At the DFT-PBE level, the (11-20) surface of HfTaC2 (space group R-3m) (6.3 Å film) shows a vacuum work function of 3.74 eV.
According to DFT (LDA), Sn2S3Se (space group R-3m, No. 166) has a calculated bandgap energy of 0.53 eV.
At the PBEsol+D3(BJ) level, AgTlSe2 (space group R3m, No. 160) shows a calculated bandgap energy of 0.00 eV. As measured, AgTlSe2 (phase not stated) has a band gap of 0.72 eV.
At the DFT-PBEsol level, the (11-20) surface of TaWC (space group P3m1) (6.1 Å film) shows a surface energy per unit area of 3.85 J m⁻².
At the MACE-MPA-0 (machine-learned potential) level, Hf4Sn2SiGeO16 (space group P-4m2, No. 115) (remark: doubtful: the cell and its end members may not have kept one structure) shows a ΔH_mix relative to Hf2SnSiO8 (I-4m2) and Hf2SnGeO8 (I-4m2) of 1.197 meV per atom.
According to DFT (LDA), a free-standing 2D crystal of WSeTe (space group P-3m1, No. 164) (3 layers) (remark: doubtful) has an ionization potential of 4.32 eV.
At the DFT (LDA) level, Ba3Pb7Ge2 (space group C2/m, No. 12) (remark: doubtful: it includes the strain energy of another functional's geometry) shows a formation energy from the elements of -0.38 eV atom⁻¹.
According to DFT-PBE, Lu2TaNbO8 (space group P2, No. 3) has an a-axis lattice constant of 5.099 Å, a unit-cell parameter b of 5.487 Å and a unit-cell edge length c of 5.280 Å.
At the DFT-PBE level, body-centered cubic Nb shows a V/N of 18.1 Å3/atom. Experimentally, it has a volume of 18.56 Å³/atom (diffraction).
At the optB88-vdW level, HfSSe (space group Pm, No. 6) shows a calculated largest energy gap near the Fermi level of 0.374 eV and a calculated HOMO-LUMO energy gap ΔEHL of 0.374 eV.
According to DFT (LDA), N substituting for C (site 1 of 2) in Zr5Al2C3 (space group R-3m) (1 in 9) (remark: doubtful: it includes the strain energy of another functional's geometry) has a substitution energy of -2.90 eV.
At the DFT-PBE level, the (110) facet of PtInAl (space group F-43m, No. 216) (6.6 Å film) (remark: doubtful) shows an electronic density of states near the Fermi level (within about 0.2 eV) of 0.566 states/eV per atom.
At the DFT-PBE level, the (010) facet of TaW (space group Cmmm, No. 65) (9.3 Å film) shows a vacuum work function of 4.74 eV.
According to DFT-PBEsol, Al3GaSb3As (space group R3m) has a formation energy from the elements of -0.16 eV atom⁻¹.
According to DFT (r2SCAN), the (100) facet of HfZr5N6 (space group C2/m, No. 12) (13.8 Å film) (remark: doubtful: the k-mesh, or the interpolation on it, may be too coarse) has an electronic density of states near the Fermi level (within about 0.2 eV) of 0.353 states/eV per atom.
At the PBE+rVV10L level, the (010) facet of TiW (space group Cmmm, No. 65) (6.8 Å film) shows an electronic density of states near the Fermi level (within about 0.2 eV) of 1.603 states/eV per atom.
According to DFT-PBE, the (100) facet of CdSnO3 (space group C2/m, No. 12) (17.4 Å film) has a calculated minimum direct band gap of 0.744 eV. Experiment gives bulk CdSnO3 (Pnma) a band gap of 3.0 eV (powder).
According to DFT-PBEsol, GeSi3C3Sn (space group R3m, No. 160) (remark: without LO-TO splitting) has an ω_max(Γ) of 813 cm⁻¹.
According to DFT-PBEsol, the (110) facet of chalcopyrite MgSiN2 (4.9 Å film) has a conduction band minimum below the vacuum level of 3.03 eV.
At the DFT-PBEsol level, Ti2Cu (space group I4/mmm, No. 139) shows an electronic density of states near the Fermi level (within about 0.4 eV) of 0.775 states/eV per atom.
According to PET-MAD-S 1.6 (machine-learned potential), GaAl3SbAs3 (space group Pm, No. 6) has a bulk elastic modulus of 63 GPa.
At the DFT-PBE level, the (001) facet of WGeSi (space group C2/m, No. 12) (6.1 Å film) shows a mean NN distance of 2.617 Å, a geometric slab thickness excluding atomic radii of 4.949 Å and a minimum interatomic distance of 2.597 Å.
According to PET-OMat-S (machine-learned potential), ScIn2Ga3Al6P12 (space group P1, No. 1) has a V/N of 22.2 Å3/atom.
According to DFT-PBE, CsMn2P2 (space group I4/mmm) has an a-axis lattice constant of 3.817 Å and a unit-cell edge length c of 14.80 Å. Experiment gives it a = 4.074, c = 14.12 Å (10 K, X-ray powder diffraction).
At the DFT (LDA) level, the (101) facet of SrFe2As2 (space group I4/mmm, No. 139) (7.5 Å film) shows an electronic density of states near the Fermi level (within about 0.2 eV) of 0.911 states/eV per atom, a spin polarization around the Fermi energy of -28.68 % and a largest single-site spin moment (m_max) of 2.032 μ_B.
At the DFT-PBEsol level, YAlO3 (space group R32) shows an a-axis lattice constant of 5.335 Å, a unit-cell edge length c of 13.77 Å, a density of 4.811 g/cm3, a mean NN distance of 2.007 Å and an average distance d_avg from Y to the 6 nearest atoms of 2.257 Å. Measurements on YAlO3 (Pnma) find a density of 5.37 g/cm³ (298 K, Ce-activated).
At the HSE06@PBE level, a neutral Se-site vacancy (V_{Se}) (site 2 of 3) in Zn2SSe (space group P3m1, No. 156) (36-atom cell) shows a calculated largest energy gap near the Fermi level of 2.607 eV and a calculated HOMO-LUMO energy gap ΔEHL of 2.607 eV.
According to HSE06@PBE, a free-standing 2D crystal of Sn2Pt2S7Se (space group Cm, No. 8) (1 layer) (remark: doubtful) has an ionization potential of 6.88 eV.
According to DFT (r2SCAN), the (010) surface of Ge2BiSbTe5 (space group Cm) (12.1 Å film) has an ionization potential of 4.61 eV.
According to DFT-PBE, TiSi (space group Cmmm, No. 65) has an electronic density of states near the Fermi level (within about 0.2 eV) of 0.569 states/eV per atom and a Fermi-surface average of vF of 4.151 10⁵ m/s.
According to hybrid DFT (HSE06), Ca3GeO (space group Imma, No. 74) has a calculated bandgap energy of 0.63 eV. Measurements on it find an optical gap of 0.8 eV (from a Tauc plot for a direct gap, at room temperature, by diffuse reflectance, on a pressed powder).
At the EAM (force field) level, L10 AuCu (space group P4/mmm) shows a V/N of 14.1 Å3/atom. Measurements on it find a volume of 14.39 Å³/atom (diffraction).